DFT results

We ran vdW-DF-cx on a sheet of Pb2SSe (+1% biaxial strain in its plane) and found that its mean electron effective mass is 0.15 electron masses.

We ran r²SCAN+D3(BJ) on alpha-AuO2F6 (pressurized to 3 GPa) and found that its longest distance from O to its first shell of neighbours is 1.163 Å and its change in volume is -8.445 %.

When trigonal titanium molybdenum aluminum carbide (TiMoAlC) [P-3m1, no. 164] (biaxially strained by +3% in the (0001) plane) is calculated with DFT-PBEsol, the density of states within about 0.2 eV of the Fermi level is 0.290 states/eV per atom, the energy relative to the unstrained cell is 23.68 meV/atom and the mean in-plane stress, positive in tension is 9.345 GPa.

When monoclinic ordered In0.625Al0.375N [C2/m, no. 12] (biaxially strained by +1% in the (010) plane) is calculated with DFT-r2SCAN, the computed smallest direct gap is 1.619 eV.

When a two-dimensional structure of chromium(III) bromide is calculated with DFT (LDA), the net magnetic moment is 0.75 μB per atom.

When cubic Fe-Co-Ni compound Fe4Co3Ni [Im-3m, no. 229] is calculated with DFT (LDA), the density of states within about 0.2 eV of the Fermi level is 1.211 states/eV per atom, the spin polarisation near the Fermi level is -75.46 % and the largest spin moment on one atom is 2.567 μB.

We ran MACE-MPA-0+D3(BJ) (machine-learned potential) on Sn2S3Se [P3m1] (remark: without LO-TO splitting) and found that its highest zone-center phonon frequency is 340 cm⁻¹.

We ran DFT-PBE on orthorhombic Nb5C2N3 [Immm, no. 71] ((001) biaxial strain, ε∥ = +2.4%, ε⊥ = 0) and found that its mean distance to the nearest neighbour is 2.229 Å, its shortest distance from N to its first shell of neighbours is 2.251 Å and its longest distance from N to its first shell of neighbours is 2.319 Å.

When Sr2RuPbO6 [I4/m] is calculated with DFT-PBE, the net magnetic moment is 0.22 μB per atom.

When cubic nickel iron silicide (Ni2FeSi) [Fm-3m, no. 225] (lattice fixed to that of Ru2FeSi) is calculated with MACE-MPA-0 (machine-learned potential) (remark: without LO-TO splitting), the highest zone-center phonon frequency is 193 cm⁻¹.

We ran DFT-PBEsol on Ta3V7Ge6 [P-62m] and found that its volume is 14.5 Å³ per atom.

We ran DFT-r2SCAN on pyrochlore AgTaO3 [Fd-3m] (-2.4% biaxial strain in the (110) plane) and found that its mean in-plane stress, positive in tension is -6.352 GPa.

When rhombohedral indium scandium oxide (InSc3O6) [R3, no. 146] (biaxially strained by -1% in the (0001) plane) is calculated with DFT-PBE, the strain normal to the (0001) plane is 0.934 %.

When monoclinic ZrHf3S6Se2 [Cm, no. 8] is calculated with MACE-MPA-0+D3(BJ) (machine-learned potential), the lowest optical phonon at the zone centre (negative if imaginary) is 23.34 cm⁻¹.

In the lab, SiO2 (amorphous) shows an electron mass of 0.5 m_e (film, tunnelling effective mass, thermally grown thin oxide, Fowler-Nordheim tunnelling). We ran DFT-PBEsol on β-tridymite SiO2 [P63/mmc] (-1% biaxial strain in the (0001) plane) and found that its mean electron effective mass is 0.60 electron masses.

Measurements on GaN (F-43m) find a Knoop hardness of 1830 kgf/mm² (zincblende). Measurements on GaN (P63mc) find a longitudinal speed of sound of 7.799 km/s (single crystal, average of measured single-crystal elastic constants), a transverse speed of sound of 4.444 km/s (single crystal, average of measured single-crystal elastic constants) and a Debye temperature of 600 K (298 K). When zinc-blende GaN [F-43m] is calculated with PET-OMat-S+D3(BJ) (machine-learned potential), the Vickers hardness (empirical estimate) is 16.22 GPa, the longitudinal speed of sound in a polycrystal is 7.255 km/s, the transverse speed of sound in a polycrystal is 4.218 km/s and the elastic Debye temperature is 617.0 K.

When hexagonal BaLaPI2 [P-6m2, no. 187] (pressurized to 6 GPa) is calculated with DFT-r2SCAN (remark: doubtful: the gap is so narrow that the bands may be inverted), the mean electron effective mass is 1.94 electron masses.

We ran HSE06@PBE on a two-dimensional structure of Mg2H2O3 (isotropic in-plane strain of +0.75%) and found that its ionization potential is 5.14 eV.

When rhombohedral cadmium mercury zinc sulfide (CdHgZn3S5) [R3m, no. 160] (biaxially strained by -1.5% in the (11-20) plane) is calculated with SevenNet-0 (machine-learned potential), the volume is 22.3 Å³ per atom.

We ran r²SCAN+rVV10 on orthorhombic ordered MoSe0.5Te1.5 [Imm2, no. 44] (remark: doubtful: it includes the strain energy of another functional's geometry) and found that its formation energy is -0.40 eV per atom.

When hexagonal ordered W0.25Mo0.75Se2 [P-6m2, no. 187] (biaxially strained by +1% in the (0001) plane) is calculated with GFN1-xTB (tight binding) (remark: doubtful: it relaxed to a cell whose proportions differ from the given one's by over 8%), the volume is 20.1 Å³ per atom.

We ran PET-MAD-S 1.6 (machine-learned potential) on monoclinic Ga2NAs [Cm, no. 8] and found that its formation energy is -0.29 eV per atom.

When rhombohedral titanium chromium carbide (TiCrC) [R3m, no. 160] is calculated with MACE-MPA-0 (machine-learned potential), the elastic constant C44 is 42.42 GPa, the Poisson's ratio (Hill average) is 0.348, the longitudinal speed of sound in a polycrystal is 6.439 km/s, the transverse speed of sound in a polycrystal is 3.109 km/s and the elastic Debye temperature is 468.3 K.

Experimentally, unstrained SnO (P4/nmm) has a band gap of 0.7 eV (indirect, approximate). When orthorhombic stannous oxide [Pmn21, no. 31] (biaxially strained by -1% in the (010) plane) is calculated with DFT (LDA), the computed band gap is 1.16 eV.